crystal, symmetry, case, observed, method, remark, result
Zr3Fe2Cu, #123, -, -, MACE-MPA-0 (machine-learned potential), -, lowest q = 0 optical phonon frequency ν_opt (minus sign if imaginary) 54.12 cm^-1
V6Cr5In, #71, -, -, HISS, -, calculated electronic band gap 0.00 eV
Ba3Cu6SiGe2, #12, +0.75% biaxial strain in the (001) plane, -, DFT-PBEsol, -, DOS within ~0.4 eV of EF 0.432 states/eV per atom; ⟨σ∥⟩ (tension positive) 1.416 GPa
C7H6N2, P21, -, -, HSE06+D3, doubtful, direction-averaged hole mass mh (harmonic mean) 6.426 m_e
RuGe, #191, -, -, HSEsol, -, V/N 16.0 Å³ per atom
ZrTi2MoN4, #160, -, -, DFT-PBEsol, "doubtful: the average over energy may be far from the value at the Fermi level itself, and can even change the other way", DOS within ~0.2 eV of EF 0.442 states/eV per atom
FeMnPt3Ni, #99, at 4 GPa, -, DFT-PBEsol, not the ground state, V/N 13.0 Å³ per atom
ZrIr6Al, #123, -1% uniaxial strain along [001], -, DFT-HSE06, -, calculated electronic band gap 0.00 eV
Ti3C2Si, P63/mmc, -, -, BLYP, -, DOS within ~0.4 eV of EF 0.328 states/eV per atom
VFeCoNi, #47, -, -, DFT-PBEsol, doubtful, DOS within ~0.2 eV of EF 0.569 states/eV per atom; mean magnitude of the group velocity on the Fermi surface 3.020 10⁵ m/s; spin polarization P close to the Fermi level -52.43 %; largest on-site spin moment 1.729 Bohr magnetons; MCA energy (positive for easy-axis anisotropy) -0.011 meV/atom; MAE density (easy axis if positive) -0.159 MJ/m³
1:2 ordered perovskite Ba3MgTa2O9, -, at 6 GPa, Ba3MgTa2O9 (P-3m1) at ambient pressure: volume = 13.65 Å³/atom (diffraction), PET-OMAD-S (machine-learned potential), -, V/N 13.0 Å³ per atom
MgPb3TeSe3, #6, -, -, DFT-r2SCAN, -, average electron effective mass 0.15 m_e
L10 TiIr, -, +5.4% shear strain between [001] and [100], -, N12, -, DOS within ~0.2 eV of EF 0.992 states/eV per atom; mean magnitude of the group velocity on the Fermi surface 4.232 10⁵ m/s; energy difference ΔE with respect to the unstrained lattice 9.272 meV/atom; shear stress 3.860 GPa
K3CeAs2S8, P21/c, -, -, MACE-MPA-0 (machine-learned potential), -, G_VRH 5.48 GPa; VRH-averaged elastic modulus E 14.24 GPa; Poisson's ratio νH in the Hill approximation 0.300; longitudinal acoustic velocity (polycrystalline average) 2.686 km/s; polycrystalline transverse sound velocity 1.435 km/s; elastic Debye temperature θD 154.3 K
Zr2Te, #194, on the lattice of Ti2Te, -, DFT-r2SCAN, -, mean nearest-neighbor separation 2.759 Å; mean bond length between the Zr site and its 6 nearest neighbours 2.829 Å
CO2, #60, -, -, RPA@r2SCAN, -, relative total energy (P42/mnm phase taken as zero) 9.83 meV/atom
Hf4Cr2IrRh, #123, -, -, DFT-r2SCAN, -, magnetic moment per atom 0.26 μB per atom
Pt2NiSn, P4/mmm, -, -, DFT-r2SCAN, -, elastic stiffness coefficient c13 166.7 GPa; elastic stiffness coefficient c33 303.7 GPa; elastic stiffness coefficient c44 78.57 GPa; Poisson's ratio νH in the Hill approximation 0.335; longitudinal acoustic velocity (polycrystalline average) 4.509 km/s; polycrystalline transverse sound velocity 2.245 km/s
Cs2CuRhF6, #225, -, -, DFT-HSE06, doubtful: two programs disagree under PBEsol, Im(ñ) at 589 nm 0.000; n at 193 nm 1.780; Im(ñ) at 193 nm 0.008
YSc2S3, P-3m1, -3% uniaxial strain along [11-20], -, DFT-r2SCAN, -, average Poisson strain 1.011 %
Bi4As2Se3, #164, -1.5% uniaxial strain along [1-100], -, r2SCANh, -, calculated electronic band gap 0.94 eV
MgHg2Zn2Te5, #160, R3m order with 29% unlike pairs, -, DFT-HSE06, doubtful: it includes the strain energy of another functional's geometry, energy difference ΔE with respect to the R3m arrangement having 43% dissimilar-atom pairs -0.011 meV/atom
Sc4Pd3, #166, -, -, DFT-HSE06, -, B0 95 GPa
PtIrCu2Al6, #156, -, -, DFT-HSE06, -, calculated electronic band gap 0.00 eV
AlB2-type TaB2, #191, on the lattice of MoB2, "TaB2 (AlB2-type hexagonal, P6/mmm): bulk modulus = 336.3 GPa (powder, equation of state from high-pressure X-ray diffraction)", rev-vdW-DF2, -, B0 342 GPa
Rh7Ag, Fm-3m, -, -, GFN1-xTB (tight binding), -, longitudinal acoustic velocity (polycrystalline average) 4.586 km/s; polycrystalline transverse sound velocity 2.020 km/s; elastic Debye temperature θD 276.5 K
K2MoOCl5, I4mm, -1% uniaxial strain along [100], -, DFT-HSE06, -, calculated electronic band gap 2.56 eV
LiAgB2S4, I-4, -, -, BLYP, -, calculated electronic band gap 2.21 eV
ordered Cd0.5Zn0.5S, #115, -1.6% biaxial strain in the (110) plane, -, DFT-PBEsol, -, energy difference ΔE with respect to the unstrained lattice 2.704 meV/atom; ⟨σ∥⟩ (tension positive) -1.146 GPa
Sr2ZrO2Se2, #139, -, -, DFT-PBEsol, -, direction-averaged hole mass mh (harmonic mean) 0.376 m_e; G_VRH 50.37 GPa; VRH-averaged elastic modulus E 124.6 GPa; elastic stiffness coefficient c11 199.8 GPa; elastic stiffness coefficient c12 78.68 GPa
Pb2CoPO6, #225, -, -, DFT (LDA), -, V/N 10.5 Å³ per atom
SrTaNO2, #26, -, -, TPSS, -, photon energy at which the absorption coefficient reaches 10 μm⁻¹ 2.727 eV; 589 nm reflectivity 22.74 %; n at 589 nm 2.785; Im(ñ) at 589 nm 0.305; n at 193 nm 1.699; Im(ñ) at 193 nm 1.175